Calculated properties

In experiments on Bi2Mg3 (P-3m1), the formation enthalpy is -36.5 kcal/mol, or -0.317 eV/atom. With r²SCAN, we obtain for trigonal Bi₂Mg₃ a formation energy of -0.32 eV/atom.
As measured, PrNi5 (P6/mmm) has a formation enthalpy of -161 kJ/mol (298 K, aluminium solution calorimetry). Calculations on PrNi5 (space group P6/mmm) with r²SCAN yield a formation energy of -0.22 eV/atom.
Calculations on BaCuFSe (space group P4/nmm, No. 129) with LAK yield a formation energy of -2.27 eV/atom.
Calculations on FeMo₂O₈Rb (space group P3̄m1, No. 164) with revPBE yield a formation energy of -1.83 eV/atom.
Measurements on O3Sb2 (Fd-3m) find a formation enthalpy of -344.3 kcal/mol for Sb4O6, or -1.493 eV/atom (senarmontite, 298 K). With HSE06, we obtain for cubic O₃Sb₂ a formation energy of -1.27 eV/atom.
Calculations on LaCu2 (space group P6/mmm) with vdW-DF2 yield a formation energy of -0.40 eV/atom.
With vdW-DF2, we obtain for GeS₃Sn (space group P2₁/c, No. 14) a formation energy of -0.45 eV/atom.
In the lab, YAu2 (I4/mmm) shows a formation enthalpy of -253.8 kJ/mol (high-temperature direct synthesis calorimetry). With r²SCAN0, we obtain for YAu2 (space group I4/mmm) a formation energy of -0.92 eV/atom.